Computed values

formula & space group & case & theory & remark & result & measured \\
\hline
Ga3Ca3Si2SbO14 & No. 150 & (0001) plane strained biaxially by +1.5% & DD-RSH-CAM & - & calculated smallest direct gap 7.446 eV & - \\
ZnAs2 & No. 33 & - & DFT-HSE06 & - & calculated smallest direct gap 1.852 eV; hole eff. mass (directional harmonic avg.) 0.483 m_0 & ZnAs2 (P21/c): band gap = 1.05 eV (a direct gap, at an unstated temperature, from exciton absorption spectra), hole mass = 0.89 m_e (analysis of exciton-polariton optical spectra) \\
C12H9NOS2 & P21/c & - & r2SCAN+D3(BJ) & - & calculated smallest direct gap 2.856 eV & - \\
ordered Sn0.1Ge0.3Si0.6 & No. 119 & - & GFN1-xTB (tight binding) & doubtful: the gap is so narrow that the bands may be crossed or inverted & calculated smallest direct gap 0.106 eV & - \\
Ba2N6BrF & No. 6 & - & vdW-DF2 & - & calculated smallest direct gap 4.109 eV & - \\
CdZn2STe2 & C222 & - & DFT-HSE06 & - & calculated smallest direct gap 0.819 eV & - \\
Ca4SbBr5 & No. 12 & - & DFT-PBEsol & - & calculated smallest direct gap 1.256 eV & - \\
Ba5TaSb3O15 & P3m1 & - & DFT-HSE06 & - & calculated smallest direct gap 2.570 eV & - \\
M'-TaYO4 & No. 13 & [100]–[010] shear strain: +3.6% & DFT-HSE06 & - & calculated smallest direct gap 6.113 eV; energy relative to the unstrained structure 3.659 meV per atom; shear stress component 2.643 GPa & unstrained TaYO4 (C2/c): band gap = 5.0 eV (transmittance) \\
In4NaI5 & No. 166 & (0001) plane strained biaxially by +3.6% & PBE0 & - & calculated smallest direct gap 2.767 eV & - \\
ZrSn2SSe5 & No. 156 & - & LAK & - & calculated smallest direct gap 1.460 eV & - \\
Y2Si2O7 & P21/m & +2% biaxial strain in the (001) plane & r2SCANh & - & calculated smallest direct gap 6.800 eV & - \\
SiSe2 & No. 164 & (0001) plane strained biaxially by +1.5% & HSE06+D3 & - & calculated smallest direct gap 1.885 eV; hole eff. mass (directional harmonic avg.) 0.368 m_0; energy relative to the unstrained structure 5.972 meV per atom; mean in-plane stress σ∥ (positive = tensile) 2.880 GPa & - \\
SrLi2GeSe4 & No. 121 & P = 0.5 GPa & DFT-HSE06 & - & calculated smallest direct gap 2.257 eV; median ħω of optical transitions 6.640 eV & - \\
C2N4O4Te3 & C2/c & +2.4% uniaxial strain along [010] & TM & - & calculated smallest direct gap 0.931 eV & - \\
C6FI2N3O6 & No. 5 & - & rVV10 & - & calculated smallest direct gap 1.782 eV & - \\
Cs4Mg2Cd2Sb3As & Fmm2 & at 2 GPa & DFT-PBEsol & - & calculated smallest direct gap 0.368 eV & - \\
BiAlS & No. 12 & at the lattice parameters of InBiS & rev-vdW-DF2 & - & calculated smallest direct gap 0.882 eV & - \\
K2Fe2AlGaH12 & C2 & +3% biaxial strain in the (001) plane & r2SCANh & - & calculated smallest direct gap 2.856 eV & - \\
ZnCu2GeS3Te & No. 1 & - & DFT-r2SCAN & - & calculated smallest direct gap 0.238 eV & - \\
ordered Pb2CdTe0.5S0.5Se2 & No. 5 & - & DFT-r2SCAN & - & calculated smallest direct gap 0.880 eV & - \\
Bi2O3 & No. 159 & (0001) plane strained biaxially by -3.6% & DFT (LDA) & - & calculated smallest direct gap 1.451 eV & unstrained Bi2O3 (β, tetragonal, P-421c): band gap = 2.58 eV \\
scheelite-type VYO4 & - & uniaxially strained by -1.5% along [001] & DD-RSH-CAM & - & calculated smallest direct gap 5.775 eV & unstrained VYO4 (I41/amd): band gap = 3.7 eV (phosphor host, Eu activated) \\
Zn2SiO4-V & - & - & DFT-HSE06 & - & calculated smallest direct gap 4.323 eV & Zn2SiO4 (willemite, R-3): band gap = 5.4 eV \\
ordered Zn0.8Hg0.2S0.8Te0.2 & No. 8 & - & DFT-HSE06 & - & calculated smallest direct gap 1.204 eV & - \\
InWN3 & Pmc21 & +2% biaxial strain in the (001) plane & r2SCANh & - & calculated smallest direct gap 2.034 eV; median ħω of optical transitions 4.663 eV & - \\
Te & No. 76 & - & HSE06+D3(BJ) & - & calculated smallest direct gap 0.836 eV & Te (P3121): band gap = 0.34 eV (crystalline Te) \\
C20H12I2N4O4 & No. 9 & - & HSE06+D3(BJ) & - & calculated smallest direct gap 2.030 eV; hole eff. mass (directional harmonic avg.) 1.379 m_0 & - \\
IBrCl2 & No. 2 & - & MVS & - & calculated smallest direct gap 2.058 eV & - \\
ordered KInS1.5Te0.5 & No. 5 & - & DFT-HSE06 & - & calculated smallest direct gap 2.795 eV & - \\
In7P5As2 & No. 119 & (100) plane strained biaxially by +4.5% & B1WC & doubtful: the k-mesh, or the interpolation on it, may be too coarse & calculated smallest direct gap 0.278 eV & - \\
C12H4F4Cl2O2 & No. 2 & P = 3 GPa & DFT (LDA) & - & calculated smallest direct gap 0.982 eV & - \\